Computed values

HSE run on KNaLi₂Te₂ (space group #51), 1:1 superlattice finished: theoretical band gap = 2.82 eV
PET-OMat-S (machine-learned potential) run on HfTiZr₂N₄ (space group #10), 2:2 superlattice finished: shear modulus (Hill average) = 135.5 GPa, Young's modulus (Hill average) = 342.5 GPa, Poisson's ratio (Hill average) = 0.263, longitudinal speed of sound in a polycrystal = 7.074 km/s, transverse speed of sound in a polycrystal = 4.010 km/s, elastic Debye temperature = 589.0 K
optB88-vdW run on LaPt₂AlSi (space group #129) finished: density of states within about 0.4 eV of the Fermi level = 0.533 states/eV per atom
PET-OMAD-S (machine-learned potential) run on cubic SrSnO₃ (space group #221) finished: volume = 13.4 Å³ per atom [lab value: SrSnO3 (Pnma): volume 13.07 Å³/atom (diffraction)]
GGA-PBEsol run on LuScPBi (space group #11), 2:2 superlattice finished: density = 8.336 g/cm³, mean distance to the nearest neighbour = 2.737 Å, lattice constant a = 8.254 Å, lattice constant b = 3.906 Å, lattice constant c = 11.41 Å, β of the conventional cell = 95.13 °
r²SCAN run on W6ReMo (space group P2/m), 1 + 1 superlattice finished: volume = 15.7 Å³ per atom
GGA-PBEsol run on Mg₂ZnCdHg₂Te₆ (space group #31), 2:2 superlattice finished: hole mass (harmonic mean over directions) = 0.167 m_e
DFT-LDA run on NaLiTe (space group #129) (remark: doubtful: it includes the strain energy of another functional's geometry) finished: formation energy = -1.01 eV per atom
MACE-MPA-0 (machine-learned potential) run on AlInGa₂Sb₄ (space group #156), 1:1 superlattice finished: elastic constant C44 = 20.85 GPa, Poisson's ratio (Hill average) = 0.287, Vickers hardness (empirical estimate) = 3.512 GPa, longitudinal speed of sound in a polycrystal = 3.909 km/s, transverse speed of sound in a polycrystal = 2.136 km/s, elastic Debye temperature = 225.1 K
r²SCAN run on Ru (space group #225) finished: density of states within about 0.4 eV of the Fermi level = 1.069 states/eV per atom, Drude plasma energy (mean over directions) = 10.57 eV, resistivity times mean free path, ρλ (mean over directions) = 3.559 10⁻¹⁶ Ω m² [lab value: Ru (P63/mmc): product of resistivity and mean free path 5.06 10⁻¹⁶ Ω m² (film, by Fuchs' model, Fuchs-Sondheimer fit of resistivity against thickness)]
LDA (VWN) run on WS₂, 2D sheet, bilayer, parallel stacking, S above a hollow site finished: theoretical smallest direct gap = 1.765 eV
WC run on Mg3SSe2 (space group I-4m2) finished: theoretical band gap = 2.65 eV
GGA-PBE run on AlFe₂ (space group #227) finished: density of states within about 0.4 eV of the Fermi level = 0.940 states/eV per atom, spin polarisation near the Fermi level = 13.83 %, largest spin moment on one atom = 1.693 μB
GGA-PBE run on PdPtAs₄ (space group #5), 2:2 superlattice (remark: doubtful: the k-points may have missed a band edge, or a crossing of bands) finished: mean electron effective mass = 0.15 electron masses
DFT-LDA run on PtSe2, sheet, two layers, turned 180°, Se over Se finished: ionization potential = 5.54 eV
GGA-PBEsol run on ordered InSb₀.₇₅As₀.₂₅ (space group #8) (remark: doubtful: it includes the strain energy of another functional's geometry) finished: formation energy = -0.07 eV per atom
HSE06+D3(BJ) run on Bi₂S₃, 2D sheet, bilayer, one layer rotated by 180°, S directly above S finished: theoretical smallest direct gap = 1.673 eV
PBE+D3 run on wurtzite GaAs (space group P63mc) finished: mean electron effective mass = 0.04 electron masses [lab value: GaAs (zinc blende, F-43m): electron mass 0.067 m_e (0 K)]
GGA-PBE run on Co₄Mn₂TiSb (space group #123), 1:1 superlattice finished: density = 8.201 g/cm³, mean distance to the nearest neighbour = 2.552 Å, lattice constant a = 4.184 Å, lattice constant c = 5.958 Å, mean distance from Ti to its 8 nearest neighbours = 2.536 Å, mean distance from Sb to its 8 nearest neighbours = 2.601 Å
RPBE run on MnCo₃ (space group #221) (remark: doubtful) finished: volume = 10.7 Å³ per atom
GLLB-SC run on MgGeP2 (space group I-42d) (remark: doubtful) finished: mean electron effective mass = 0.42 electron masses
MACE-MPA-0 (machine-learned potential) run on YbRbSSe (space group R3m) finished: volume = 31.2 Å³ per atom
optB88-vdW run on MoSTe, 2D sheet, bilayer, parallel stacking, S over Te (remark: doubtful) finished: work function = 3.64 eV
PBE+D3(BJ) run on MoSeTe, 2D sheet (remark: doubtful) finished: ionization potential = 5.46 eV